Simulation summary

PbSiAs<sub>2</sub> (R3m) was studied in r2SCAN+D3(BJ), where its atomic volume equals 29 Å³ per atom. Within PBE, Cu2HgSnS4 (I-4) is found to have an atomic volume of 22 Å³ per atom. AlBNAs (P-6m2) was studied in PET-MAD-S 1.6+D3(BJ) (machine-learned potential), where its atomic volume equals 16 Å³ per atom. Measurements on Ru (P63/mmc) find a volume of 13.55 Å³/atom (diffraction). Within BLYP, Ru (Im-3m) is found to have an atomic volume of 15 Å³ per atom. Within MACE-MPA-0 (machine-learned potential), InGa<sub>2</sub>As<sub>3</sub> (R3) is found to have an atomic volume of 26 Å³ per atom. Within SevenNet-l3i5 (machine-learned potential), InFe<sub>3</sub>O<sub>6</sub> (R3) (-2% biaxial strain in the (0001) plane) is found to have an atomic volume of 11 Å³ per atom. Within PBEsol, Ag5Cl4Br (C2/m) (-1.5% biaxial strain in the (001) plane) is found to have an atomic volume of 21 Å³ per atom. Within PET-OMat-S+D3(BJ) (machine-learned potential), Sn2SSe3 (P3m1) is found to have an atomic volume of 25 Å³ per atom. In experiments on AlH3 (Pnnm), the volume is 9.52 Å³/atom (293 K, diffraction). Within PBEsol, AlH<sub>3</sub> (R-3c) is found to have an atomic volume of 8 Å³ per atom. LiNb<sub>2</sub>AgO<sub>6</sub> (R32) (+2% uniaxial strain along [0001]) was studied in PET-OMat-S (machine-learned potential), where its atomic volume equals 12 Å³ per atom. Within PBEsol, Si3GeSn2 (Imm2) (-2% uniaxial strain along [010]) is found to have an atomic volume of 25 Å³ per atom. Bi<sub>3</sub>SbTe<sub>6</sub> (Pm) (+3% biaxial strain in the (001) plane) was studied in SevenNet-0+D3(BJ) (machine-learned potential), where its atomic volume equals 34 Å³ per atom. chalcopyrite-type ZnSnSb<sub>2</sub> (at 4 GPa) was studied in MACE-MPA-0 (machine-learned potential), where its atomic volume equals 30 Å³ per atom. Within PET-OMat-S (machine-learned potential), CrFeCo<sub>4</sub>Ge<sub>2</sub> (R-3m) (+2% biaxial strain in the (0001) plane) is found to have an atomic volume of 12 Å³ per atom. Within SevenNet-l3i5 (machine-learned potential), ScGa<sub>2</sub>Al<sub>2</sub>N<sub>5</sub> (R3m) is found to have an atomic volume of 12 Å³ per atom. Within PET-OMAD-S (machine-learned potential), InTaO<sub>2</sub> (R-3m) (at 10 GPa) is found to have an atomic volume of 13 Å³ per atom.